{"compound": "HfTiO4", "space_group": "P21/m", "method": "rev-vdW-DF2", "remark": "doubtful", "conduction-band effective mass [m0]": 2.74}
{"compound": "CsI", "space_group": "Fm-3m", "method": "GGA-PBEsol", "average ε∞": 2.870, "experiment": "CsI (Pm-3m): electronic permittivity 3.02 (290 K)"}
{"compound": "HfSi2O6", "space_group": "C222, #21", "method": "GGA-PBEsol", "cell volume per atom [A^3/atom]": 17}
{"compound": "α-cristobalite SiO2", "method": "r²SCAN", "remark": "doubtful: it includes the strain energy of another functional's geometry", "ΔE (vs. P213 phase) [meV/atom]": -3.06}
{"compound": "MgCd4O5", "space_group": "Cm, #8", "method": "HSE06@PBE", "computed band gap [eV]": 1.4}
{"compound": "PbSiGe2", "space_group": "P3m1, #156", "method": "GGA-PBE", "Fermi-level density of states [states/eV per atom]": 0.227, "average Fermi velocity [10⁵ m/s]": 4.157}
{"compound": "LaRhAs", "space_group": "I41md, #109", "system": "+1.5% axial strain in the [110] direction", "method": "GGA-PBEsol", "cell volume per atom [A^3/atom]": 21, "experiment": "unstrained LaRhAs (I41md): volume 21.84 Å³/atom (diffraction)"}
{"compound": "GaS", "system": "two-dimensional structure, in-plane uniaxial ε = +1.6%, ⊥ shortest lattice translation, other dimensions kept constant", "method": "revPBE+D3(BJ)", "strain energy [meV/atom]": 1.774, "σ2D (uniaxial, tensile positive) [N/m]": 1.325}
{"compound": "Ca2WMoO8", "space_group": "C2, #5", "system": "(010) in-plane biaxial strain of +1%", "method": "GGA-PBE", "longest O–X distance (X = first-shell neighbor) [angstrom]": 1.938, "εzz (z normal to the (010) plane) [%]": -1.476}
{"compound": "TiGeSi4N8", "space_group": "F-43m, #216", "method": "GGA-PBEsol", "density [g cm⁻³]": 4.552, "avg. NN distance rNN [angstrom]": 1.887, "a-axis length [angstrom]": 7.954, "average nearest-neighbor distance at the 4-coordinate Ti site [angstrom]": 1.897}
{"compound": "AsAl3B2N6", "space_group": "P3m1, #156", "system": "at 1.5 GPa", "method": "r²SCAN+rVV10", "remark": "doubtful", "density of states N(E) averaged over approximately EF ± 0.4 eV [states/eV per atom]": 0.216}
{"compound": "BiGe2InTe5", "space_group": "P3m1, #156", "method": "LDA", "remark": "doubtful: the gap is so narrow that the bands may be crossed or inverted", "computed band gap [eV]": 0.0}
{"compound": "PbSnS2", "space_group": "Pmm2, #25", "method": "LAK", "remark": "doubtful: the cell may not be fully relaxed", "cell volume per atom [A^3/atom]": 28}
{"compound": "LuIn3", "space_group": "Pm-3m", "system": "on the lattice of LaIn3", "method": "GGA-PBE", "Hill shear modulus [GPa]": 12.66, "Young's modulus (Voigt–Reuss–Hill average) [GPa]": 33.21, "stiffness matrix element C11 [GPa]": 46.62, "stiffness matrix element C12 [GPa]": 20.88, "stiffness matrix element C44 [GPa]": 12.52, "Poisson's ratio (Voigt–Reuss–Hill average)": 0.312}
{"compound": "Nb3AsP2", "space_group": "Imm2, #44", "system": "-1% axial strain in the [100] direction", "method": "GGA-PBE", "longest Nb–X distance (X = first-shell neighbor) [angstrom]": 2.628, "average lateral strain [%]": 0.350}
{"compound": "V2O2Se", "space_group": "I41md, #109", "system": "at 1.5 GPa", "method": "GGA-PBEsol", "cell volume per atom [A^3/atom]": 14}